MEAM (force field) gives rhombohedral Mn2Fe5 (R-3m) (+4.5% uniaxial strain along [0001]) a strain energy per atom of 13.46 meV atom⁻¹ and a σ_uniaxial (tensile > 0) of 7.906 GPa.
HSEsol predicts that cubic Tl3NbSe4 (I-43m) has a theoretical bandgap energy of 2.83 eV.
DFT (LDA) gives L10 FeNi (P4/mmm) (+2% biaxial strain in the (001) plane) a theoretical bandgap energy of 0.00 eV.
DFT-r2SCAN predicts that NaFeTiO4 (Pnma) has a magnetization M of 0.00 μB per atom.
MACE-MPA-0+D3(BJ) (machine-learned potential) gives monoclinic AlGaP2Se8 (C2) a mean atomic volume of 25.4 A^3/atom.
DFT-PBE predicts that As (Pm-3m) has a mean atomic volume of 20.4 A^3/atom. In the lab, As (R-3m) shows a volume of 21.30 Å³/atom (4 K, diffraction).
rigid-ion Morse (force field) gives Mg2ZnO3 (P-3m1) (-0.8% uniaxial strain along [1-100]) a mean atomic volume of 9.3 A^3/atom.
HSE06@PBE gives Janus SnSSe (P3m1) (+2.4% biaxial strain in the (0001) plane, other dimensions held) a theoretical lowest direct band-gap energy E_dir of 1.505 eV.
mBJ predicts that Bi2O3 (R-3c) has a theoretical bandgap energy of 3.13 eV. Measurements on Bi2O3 (α, monoclinic, P21/c) find a band gap of 2.8 eV.
DFT (LDA) gives rhombohedral Pb2ZrSnO6 (R3m) (-1.6% biaxial strain in the (0001) plane) a theoretical lowest direct band-gap energy E_dir of 2.955 eV.
HSE06@PBE gives lithium formate monohydrate (LiCH3O3) a theoretical lowest direct band-gap energy E_dir of 7.278 eV.
DFT-HSE06 predicts that a 2D sheet of GeO (germanium monoxide) (on the lattice of NiO) has a theoretical lowest direct band-gap energy E_dir of 2.816 eV.
DFT-PBEsol predicts that MgZnO2 (P3m1) (+1% biaxial strain in the (0001) plane) has an εs of 7.8.
DFT-PBE gives BaSr2MgGe2O8 (P-3m1) (-3% biaxial strain in the (0001) plane) a mean in-plane normal stress in the tension-positive convention of -6.558 GPa.
mBJ predicts that anhydrite (calcium sulfate) (Cmcm) (+0.8% uniaxial strain along [100]) has an effective mass of electrons of 2.67 m_0.
SevenNet-l3i5 (machine-learned potential) predicts that trigonal CsLi3O2 (P-3m1) has a lowest zone-centre optic mode frequency (negative when imaginary) of -45.03 1/cm.
DFT-PBEsol predicts that orthorhombic FeCoMnNi (Pmmm) (-1% uniaxial strain along [100]) has a theoretical bandgap energy of 0.00 eV.
DFT-r2SCAN predicts that triclinic Na2Co5Si4O14 (P-1) has a magnetization M of 0.12 μB per atom.
PBE+SOC predicts that orthorhombic Sn3Ge2C (Imm2) (remark: doubtful: it includes the strain energy of another functional's geometry) has an enthalpy of formation of 0.42 eV per atom.
MS2 gives wurtzite aluminum antimonide a theoretical bandgap energy of 1.45 eV. Experiment gives AlSb (F-43m) a band gap of 1.62 eV (300 K).
rVV10 gives AlCu (R-3m) (+2.4% uniaxial strain along [0001], other dimensions held) a mean density of states in a window of roughly ±0.2 eV centred on EF of 0.310 states/eV per atom, an average Fermi velocity of 9.682 10⁵ m/s and a strain energy per atom of 5.578 meV atom⁻¹.
PET-OMat-S (machine-learned potential) gives orthorhombic TaMoIrAg (Pmm2) an enthalpy of formation of 0.05 eV per atom.
DFT-PBE gives monoclinic MgBiSbSe4 (C2/m) (-1% uniaxial strain along [100]) a distance from Se to its farthest first-shell neighbor of 3.150 angstrom and an average transverse strain of 0.299 %.
DFT-PBEsol gives orthorhombic HfZrSi2O8 (Pmm2) a density of 6.597 g cm⁻³, an average nearest-neighbor distance ⟨dNN⟩ of 1.856 angstrom, a unit-cell parameter a of 3.798 angstrom, a cell length b of 4.809 angstrom, a c of 6.254 angstrom and an average distance from the Si site to its 8 nearest neighbors of 2.032 angstrom.
DFT-HSE06 predicts that a 2D sheet of Hf3ZrSe4Te4 (+1.5% biaxial strain in its plane) has a valence band maximum below the vacuum level of 5.17 eV.
DFT-PBEsol predicts that tetragonal SiGe7 (I-42m) (remark: doubtful: it includes the strain energy of another functional's geometry) has an enthalpy of formation of 0.01 eV per atom.
DFT (LDA) gives GeSi2N4 (R3m) (at 16 GPa) an effective mass of electrons of 0.37 m_0.
SevenNet-l3i5 (machine-learned potential) gives LiZnB2 (P-6m2) a lowest zone-centre optic mode frequency (negative when imaginary) of -166.7 1/cm.
MEAM (force field) gives A15 Ti3Pt (-1.5% uniaxial strain along [111]) a strain energy per atom of 1.106 meV atom⁻¹ and a σ_uniaxial (tensile > 0) of -1.424 GPa.
rev-vdW-DF2 gives SnGeO2 (Pnma) an enthalpy of formation of -1.34 eV per atom.
DFT-PBEsol predicts that orthorhombic MgMn2Se3 (Cmcm) has a theoretical lowest direct band-gap energy E_dir of 0.723 eV.
HSE06@PBE predicts that rhombohedral lanthanum aluminate (R-3c) (+3% biaxial strain in the (0001) plane) has a theoretical bandgap energy of 6.08 eV. Measurements on unstrained LaAlO3 (R-3c) find a band gap of 5.6 eV (single crystal, optical measurement).